Simulation summary

formula & symmetry & method & remark & result & expt. \\
\hline
Fe4 La1 Si12 & Im-3 & DFT-r2SCAN & - & B0 112 GPa & - \\
Cr1 O4 Tl3 & P2_1 & r2SCAN+U & - & atomic volume 21.1 A^3/atom & - \\
orthorhombic YMnO3 & Pnma & DFT-r2SCAN & - & crystallographic density Dx 5.65 g/cc; energy relative to competing phases -39 meV atom⁻¹; E_coh 6.20 eV/atom & YMnO3 (hexagonal, P63cm): density = 5.14 g/cm³ (single crystal) \\
BaPbO2 & Fdd2 & DFT-HSE06 & - & computed VBM–CBM gap 2.94 eV & - \\
Be1 Co6 P4 & P-6m2 & DFT-r2SCAN & - & crystallographic density Dx 6.62 g/cc; energy relative to competing phases -8 meV atom⁻¹; E_coh 4.62 eV/atom; DOS at EF 0.38 per eV per atom & - \\
Ba1 Se4 Te1 Th2 & Pmc2_1 & r2SCAN+rVV10 & - & crystallographic density Dx 7.15 g/cc; energy relative to competing phases 71 meV atom⁻¹; E_coh 5.55 eV/atom & - \\
MnCrO4 & Pc & r2SCAN+U & - & crystallographic density Dx 4.63 g/cc & - \\
Be3 F2 Si3 Sr4 & R3m & DFT-r2SCAN & - & modulus of rigidity 46.8 GPa; Young's modulus 112 GPa & - \\
Cs1 K1 S3 & Cmc2_1 & r2SCAN+rVV10 & - & crystallographic density Dx 2.90 g/cc; energy relative to competing phases 46 meV atom⁻¹; E_coh 3.14 eV/atom & - \\
Er1 Ge1 Pd1 & Pnma & DFT-PBE & - & formation enthalpy -0.97 eV/atom & - \\
MgCoSi & P4/nmm & the RPA on formation and cohesion (on PBEsol's orbitals) & from ferromagnetic hcp Co & RPA energy of formation ΔEf -0.33 eV/atom & - \\
Gd2 Zn17 & R-3m & DFT-r2SCAN & - & formation enthalpy -0.28 eV/atom & - \\
C3 N3 P1 & R3m & r2SCAN+D4 & - & atomic volume 23.2 A^3/atom & - \\
LiLa2ReO6 & P21/c & DFT-PBE & - & computed minimum direct band gap 0.06 eV & - \\
GeTe2 & I-42d & DD-r2SCANH with spin-orbit coupling & - & bandgap difference (lowest direct − fundamental, DD-r2SCANH) 0.74 eV & - \\
K2 Ni1 P2 & Cmcm & r2SCANh & - & net magnetization 0.00 μ_B/atom & - \\
Mg5Ni2Mn5O7 & P4/mmm & DFT-r2SCAN & the magnetic order is undecided & net magnetization 0.24 μ_B/atom & - \\
Be3GaAsTe3 & R3m & DFT-r2SCAN & - & atomic volume 22.7 A^3/atom & - \\
Pa2 Ru2 Sn1 & I4_1/amd & DFT-r2SCAN & - & formation enthalpy -0.62 eV/atom & - \\
Co1 Pt1 V1 & Imm2 & DFT-r2SCAN & - & modulus of rigidity 91.9 GPa; Young's modulus 241 GPa & - \\
B2 O6 Ti1 V1 & R-3 & DFT-HSE06 & - & formation enthalpy -2.72 eV/atom & - \\
La1 Na1 Se2 & Fd-3m & DFT-PBE & - & computed minimum direct band gap 2.09 eV & - \\
hessite (Ag2Te) & - & DFT-r2SCAN & - & crystallographic density Dx 8.25 g/cc; E_coh 2.76 eV/atom; DOS at EF 0.01 per eV per atom & density = 8.405 g/cm³ (hessite, III, monoclinic, 298 K, X-ray density), cohesive energy = 2.82 eV per atom (heats of formation) \\
Al1 Sn1 Sr1 & P-6m2 & DFT-r2SCAN & - & net magnetization 0.00 μ_B/atom & - \\
Ba4Fe4O11 & C2/m & DFT-r2SCAN & - & lowest energy among non-FM spin configurations, referenced to FM -142 meV per magnetic atom & - \\
I4 Ra1 Sr1 & Pmn2_1 & HSEsol & - & formation enthalpy -1.92 eV/atom & - \\
Fe1 O4 P1 & I-4 & r2SCAN+U & - & atomic volume 16.6 A^3/atom & Fe1 O4 P1 (P3121): volume = 13.66 Å³/atom (293 K, diffraction) \\
Cl4 I2 Pt1 Tl2 & I4/mmm & r2SCAN+rVV10 & - & energy relative to competing phases 21 meV atom⁻¹ & - \\
Bi2 O6 Tl1 & P4_2/mnm & DFT-r2SCAN & - & formation enthalpy -0.92 eV/atom & - \\
B6 Sb1 & Pm-3m & DFT-PBE & - & net magnetization 0.00 μ_B/atom & - \\
H2 Mg8 O9 & P-1 & r2SCAN+rVV10 & - & computed VBM–CBM gap 5.08 eV & - \\
Ga1 I7 Te1 & Cm & r2SCAN+D4 & - & crystallographic density Dx 4.24 g/cc; energy relative to competing phases 34 meV atom⁻¹ & - \\